| Crystal | Symmetry | Case | Theory | Remark | Result | experiment |
|---|---|---|---|---|---|---|
| InSnSe3 | P-1 | - | DFT-HSE06 | - | DOS within ~0.2 eV of EF 0.192 states/eV per atom | - |
| MgZrPtAg | F-43m | Ti substituting for Zr, 1 in 8 | DFT-HSE06 | doubtful: it includes the strain energy of another functional's geometry | ΔE_sub 0.49 eV | - |
| hexagonal intermetallic Mg2PtAl | P6_3/mmc | (0001) facet, 12.9 Å film | PET-OMAD-S (machine-learned potential) | - | surface formation energy 0.88 J m-2 | - |
| tetragonal Bi2 Br1 I1 O2 | P4mm | - | rVV10 | - | formation energy -1.31 eV atom⁻¹ | - |
| trigonal Pt5 S1 Se9 | P3m1 | neutral native selenium interstitial, 45-atom cell | HSE06+D3(BJ) | doubtful | DOS within ~0.4 eV of EF 0.141 states/eV per atom | - |
| Heusler MnCo2Si | - | - | DFT-PBEsol | doubtful: the average over energy may be far from the value at the Fermi level itself, and can even change the other way | spin polarisation of the electronic states near the Fermi level 61.60 % | - |
| orthorhombic intermetallic Ta3W3Mo2 | Immm | - | DFT-r2SCAN | - | a-axis length 3.204 Å; cell length b 4.551 Å; cell parameter along the c axis 18.10 Å; ρ_calc 16.19 g/cc; avg. NN distance rNN 2.735 Å; smallest interatomic separation 2.691 Å | - |
| monoclinic Ge3 S2 Sn1 Te2 | Pm | phosphorus on the sulfur site (5-fold site), 1 in 8 | SevenNet-l3i5 (machine-learned potential) | - | ΔE_sub 0.74 eV | - |
| hexagonal intermetallic Au2Ag7 | P-62m | - | HSE12s | - | DOS within ~0.2 eV of EF 0.239 states/eV per atom | - |
| orthorhombic strontium zinc silicide (Sr4Zn3Si) | Pmm2 | - | r2SCAN+rVV10 | - | DOS within ~0.4 eV of EF 0.691 states/eV per atom | - |
| trigonal C2 N3 Nb3 Ta2 | P3m1 | selenium on the carbon site (next to 6 Ta), 1 in 8 | DFT-r2SCAN | - | a-axis length 3.010 Å; cell parameter along the c axis 14.53 Å; average bond length at the dopant site (6 nearest neighbors) 2.415 Å; change in average atomic volume 2.878 % | - |
| trigonal magnesium rhodium aluminum silicide (Mg3RhAl3Si2) | P31m | neutral boron interstitial defect, 54-atom cell | DFT-PBEsol | - | DOS within ~0.4 eV of EF 0.294 states/eV per atom | - |
| stannite copper cadmium tin selenide | I-42m | tantalum on the tin site, 1 in 4 | DFT-r2SCAN | doubtful: the moment doesn't fit the electron count, so bands are partly filled on this k-mesh | calculated width of the largest electronic gap close to EF 0.253 eV; calculated energy separation between the highest filled and lowest empty states 0.000 eV | undoped Cu2CdSnSe4 (I-42m): band gap = 0.89 eV |
| trigonal cadmium zinc telluride (CdZn5Te6) | P3m1 | neutral vacant tellurium site (site 5 of 6), 36-atom cell, from the pure elements | r2SCAN+SOC | doubtful: it includes the strain energy of another functional's geometry | E_form 3.33 eV | - |
| tetragonal intermetallic Ru2CoNi2Al5 | P4mm | (110) facet, 4.2 Å film | DFT (LDA) | doubtful: it includes the strain energy of another functional's geometry | surface formation energy 2.61 J m-2 | - |
| triclinic Ge1 Si5 Ti2 V8 | P1 | neutral antisite titanium on the vanadium sublattice (site 4 of 4), 32-atom cell | DFT-PBEsol | doubtful: it relaxed to a cell whose proportions differ from the given one's by over 8% | DOS within ~0.4 eV of EF 0.806 states/eV per atom | - |
| tetragonal intermetallic LaZr2Ir2 | I4/mmm | (100) facet, 9.0 Å film | r2SCAN+SOC | doubtful: it includes the strain energy of another functional's geometry | surface formation energy 1.66 J m-2 | - |
| ZrRh6Ge4 | P-6m2 | neutral Zr-on-Ge antisite (9-fold site), 33-atom cell | HSE12s | - | DOS within ~0.4 eV of EF 0.360 states/eV per atom | - |
| tetragonal intermetallic PtAu3 | P4/mmm | (110) facet, 8.1 Å film | DFT-HSE06 | doubtful: it includes the strain energy of another functional's geometry | surface formation energy 1.18 J m-2 | - |
| monoclinic Sb5 Se1 Y6 | C2/m | (010) facet, 12.8 Å film | DFT-r2SCAN | - | DOS within ~0.2 eV of EF 0.286 states/eV per atom | - |
| tetragonal vanadium selenide (V2Se) | P4/nmm | two-dimensional structure, 1 layer | rVV10 | - | cleavage energy 0.57 J m-2 | - |
| monoclinic magnesium cadmium indium oxide (MgCdIn4O8) | C2/m | titanium on the indium site (6-fold site), 1 in 8 | r2SCAN+SOC | doubtful: it includes the strain energy of another functional's geometry | ΔE_sub -3.38 eV | - |
| triclinic manganese bismuth niobium oxide (MnBiNbO5) | P1 | antimony on the bismuth site, 1 in 4 | PBEsol+DMFT | - | largest persistent d-electron local moment in the paramagnet 4.837 μB; largest instantaneous d-electron local moment 4.854 μB | - |
| monoclinic cesium palladium bromide (CsPdBr3) | C2/c | (110) facet, 12.7 Å film | N12 | - | E_vac − E_VBM 4.88 eV | - |